Calculated properties

compound & symmetry & system & functional & remark & result & expt. \\
\hline
CrHf7O16 & P1 & - & MS2 & the magnetic order is undecided & largest atomic moment 1.65 μB; magnetisation 0.09 T; lead of parallel spins over the best other order 1 meV per magnetic atom & - \\
ordered GeSe$_{0.2}$S$_{0.8}$(31$\bar{1}$) & #12 & - & r2SCAN+rVV10 & perhaps lowered by a distortion & surface energy 0.32 J/m2 & - \\
LiTcSn4 & I4/mcm & - & r2SCAN+rVV10 & - & volume 20.9 Å³/atom & - \\
ZnBe$_{2}$Te$_{3}$ & #9 & - & DFT-r2SCAN & - & energy of the cheapest swap of two unlike atoms 0.05 eV & - \\
Ni$_{6}$SiB$_{2}$ & #71 & - & DFT-PBEsol & - & net moment 0.00 μB/atom & - \\
AgHgPO$_{4}$ & #43 & thallium atom occupying a mercury lattice site (TlHg) & the study of a defect in HSE06 (with r2SCAN's lattice and size correction) & - & defect's donor level by HSE06, below the conduction-band bottom 0.85 eV; defect's acceptor level by HSE06, above the valence-band top 1.14 eV; defect's deepest level by HSE06, from the nearer band edge 0.85 eV & - \\
Zn$_{2}$Mo$_{3}$O$_{8}$ & #186 & phosphorus atom occupying an oxygen lattice site (PO) & r2SCAN, against HSE06's band edges & - & defect's donor level, below the conduction-band bottom 2.07 eV; defect's acceptor level, above the valence-band top 1.40 eV; defect's deepest level, from the nearer band edge 1.40 eV; peak of the defect's emission 1.02 eV; defect's classical barrier to capture 0.52 eV & - \\
ThP$_{2}$N$_{4}$ & #5 & - & DFT-HSE06 & - & computed least direct gap 3.21 eV & - \\
Y$_{7}$Pt$_{3}$ & #186 & - & DFT-r2SCAN & - & density 7.44 g/cm³; energy above competing phases 15 meV/atom; cohesive energy 5.48 eV/atom; states at Fermi level 1.14 per eV per atom & - \\
KZnSb & #194 & - & r2SCAN+rVV10 & - & density 4.13 g/cm³; energy above competing phases -99 meV/atom; cohesive energy 2.29 eV/atom & - \\
TiNbAs & Pnma & (210) surface & the study of adsorption in HSE06+D4 (starting from r2SCAN's structures) & - & adsorption energy of O by HSE06+D4 -2.72 eV & - \\
Cu2ZnGeSe4 & I-4 & - & HSE06+D3 & - & volume 21.1 Å³/atom & Cu2ZnGeSe4 (I-42m): volume 21.73 Å³/atom (diffraction) \\
Fe$_{7}$Os & #229 & - & DFT-r2SCAN & - & net moment 2.44 μB/atom & - \\
Mg$_{3}$Zr$_{5}$ & #25 & - & DFT-r2SCAN & - & bulk modulus 68 GPa & - \\
rock-salt CaS & Fm-3m & - & DFT-r2SCAN & - & energy of formation -2.46 eV/atom & formation enthalpy -480 kJ/mol (298 K) \\
Ac3CoO6 & Cmc21 & - & r2SCAN+U & - & energy of a vacancy of O in a face 1.43 eV & - \\
Cu2CdSiSe3S & Cm & - & r2SCANh & - & net moment 0.00 μB/atom & - \\
Ba8W7N24Se & P1 & (100) surface & DFT-r2SCAN & may be polar & surface energy 0.47 J/m2 & - \\
Sr$_{2}$Pd$_{6}$Ge & #12 & iron interstitial (Fe$_{\mathrm{i}}$) & DFT-r2SCAN & - & volume that one added Fe atom takes up 19.8 Å³; change of the cell's net moment with one Fe atom added 3.34 μB & - \\
thorutite (ThTi$_{2}$O$_{6}$) & - & (010) facet & r2SCAN+rVV10 & - & surface energy 1.21 J/m2 & - \\
Pb3TiO5 & P21 & - & r2SCAN (on a learned potential's structures, which DFT didn't relax again where its forces were small, with any size correction from that potential's own relaxations) & here with no correction for the supercell's size & migration barrier for interstitial Cu along the easiest path 0.648 eV & - \\
MoAl4 & Cm & - & r2SCAN, from the elastic constants & - & longitudinal sound speed of a polycrystal 7.28 km/s; shear sound speed of a polycrystal 4.34 km/s; Debye temperature from the elastic constants 567 K & - \\
(NO$_{2}$)$_{8}$Pd(AsF$_{6}$)$_{7}$F$_{6}$ & #2 & - & r2SCAN+rVV10 & - & density 3.30 g/cm³; energy above competing phases 1 meV/atom; cohesive energy 3.51 eV/atom & - \\
Hf$_{4}$FeBi$_{2}$ & #140 & - & DFT-r2SCAN & - & volume 22.6 Å³/atom & - \\
beta-Si$_{3}$N$_{4}$ & - & - & G0W0@r2SCAN, before the exciton & - & computed band gap by G0W0, before the exciton 6.75 eV & - \\
AlB2-type MnB$_{2}$(10$\bar{1}$1) & - & - & RPBE & - & adsorption energy of H by RPBE -0.24 eV; adsorption energy of N by RPBE 0.03 eV; adsorption energy of H less that of N by RPBE -0.272 eV & - \\
Co$_{4}$AlGe$_{3}$ & #146 & - & DFT-r2SCAN & - & density 8.22 g/cm³; energy above competing phases 54 meV/atom; cohesive energy 4.43 eV/atom; states at Fermi level 0.20 per eV per atom & - \\
ZrTaN$_{2}$ & #123 & - & DFT-r2SCAN & - & shear modulus 149 GPa; Young's modulus 384 GPa & - \\
Ti$_{2}$Ge(11$\bar{2}$1) & #189 & - & DFT-r2SCAN & on the second side of (11−21), nearest to Ti & barrier to splitting adsorbed H2O in r2SCAN 0.21 eV; energy of H2O's fragments side by side in r2SCAN -3.72 eV; transition-state energy for splitting H2O in r2SCAN -1.017 eV & - \\
CsNdCdTe3 & Cmcm & - & r2SCAN+rVV10 & - & shear modulus 13 GPa; Young's modulus 32 GPa & - \\
MgHg$_{2}$Se$_{2}$S & #36 & native sulfur interstitial (S$_{\mathrm{i}}$) & r2SCAN+rVV10 & - & binding energy of one added S atom -0.81 eV; volume that one added S atom takes up 16.8 Å³; change of the cell's net moment with one S atom added 0.00 μB & - \\
CdGaON & #29 & - & r2SCAN+rVV10 & - & energy of formation -0.97 eV/atom & - \\